{"formula": "Fe2BiLaO6", "sg": "R3, rhombohedral", "case": "ε_biax = -2% in the (0001) plane", "xc": "SevenNet-0 (machine-learned potential)", "strain-induced change in total energy [meV/atom]": 7.909, "average in-plane normal stress (+ tensile, − compressive) [GPa]": -5.015}
{"formula": "ScB2N3", "sg": "Fmm2, orthorhombic", "xc": "GLLB-SC", "calculated minimum direct band gap [eV]": 3.746}
{"formula": "anatase-type SnO2", "sg": "I41/amd", "case": "-1.2% biaxial strain in the (001) plane", "xc": "PBEsol", "lowest zone-centre optic mode frequency (negative when imaginary) [cm-1]": 146.4, "mean clamped-ion dielectric constant": 4.148, "orientationally averaged refractive index in the long-wavelength limit": 2.037, "measured": "unstrained SnO2 (P42/mnm): electronic permittivity 4.1 (approximate value), refractive index 1.997 (at 589 nm)"}
{"formula": "MgZnSe2", "sg": "P3m1", "case": "+1.6% biaxial strain in the (0001) plane", "xc": "PBEsol+D3(BJ)", "remark": "without LO-TO splitting", "ω_max(Γ) [cm-1]": 306}
{"formula": "ScBP2", "sg": "P-3m1, trigonal", "case": "uniaxial strain ∥ [0001]: -1.5%", "xc": "LDA", "average DOS within approximately ±0.2 eV of the Fermi level [states/eV per atom]": 0.458}
{"formula": "SrAsFeReO6", "sg": "R3, rhombohedral", "xc": "PET-OMat-S (machine-learned potential)", "C44 [GPa]": 20.72}
{"formula": "TiVC2", "sg": "R-3m", "case": "+2% biaxial strain in the (11-20) plane", "xc": "PET-OMAD-S (machine-learned potential)", "mean atomic volume [Å³ per atom]": 9.5}
{"formula": "WMg", "sg": "Cmmm, orthorhombic", "case": "ε_biax = -2% in the (010) plane", "xc": "PBEsol", "calculated E_gap [eV]": 0.00}
{"formula": "CaAuAs", "sg": "P63/mmc", "case": "+2% biaxial strain in the (10-10) plane", "xc": "vdW-DF-cx", "lowest zone-centre optic mode frequency (negative when imaginary) [cm-1]": -37.01}
{"formula": "O2-type lithium cobalt oxide", "case": "ε_biax = -0.75% in the (0001) plane", "xc": "MACE-MPA-0 (machine-learned potential)", "strain-induced change in total energy [meV/atom]": 1.233, "average in-plane normal stress (+ tensile, − compressive) [GPa]": -3.114}
{"formula": "Zn3LaSi2", "sg": "P6/mmm, hexagonal", "case": "initialized in the P63/m phase", "xc": "PBE", "average DOS within approximately ±0.4 eV of the Fermi level [states/eV per atom]": 0.464}
{"formula": "SnTiPb2O6", "sg": "I4mm, tetragonal", "case": "uniaxial strain ∥ [100]: -2%", "xc": "PBEsol", "c-axis lattice parameter [angstrom]": 8.153, "crystallographic density Dx [g/cm3]": 8.758, "mean distance to the closest neighbouring atom [angstrom]": 2.070, "shortest center-to-vertex distance in the Ti coordination polyhedron [angstrom]": 1.876, "d_max from Ti to its first coordination shell [angstrom]": 2.088, "⟨ε⊥⟩ [%]": 0.627}
{"formula": "L12 Ga3Sc", "xc": "LDA", "mean atomic volume [Å³ per atom]": 16.1, "measured": "volume 17.17 Å³/atom (diffraction)"}
{"formula": "SnGe", "sg": "P63mc, hexagonal", "case": "uniaxial strain ∥ [0001]: +2.4%", "xc": "PW91", "average DOS within approximately ±0.2 eV of the Fermi level [states/eV per atom]": 0.059, "strain-induced change in total energy [meV/atom]": 5.109, "σ_uniaxial (tensile > 0) [GPa]": 2.236}
{"formula": "NbZr4N5", "sg": "R-3m, rhombohedral", "xc": "SevenNet-l3i5 (machine-learned potential)", "mean atomic volume [Å³ per atom]": 12.0}
{"formula": "TaW4Ti3", "sg": "Cmmm", "xc": "WC", "average DOS within approximately ±0.2 eV of the Fermi level [states/eV per atom]": 1.176}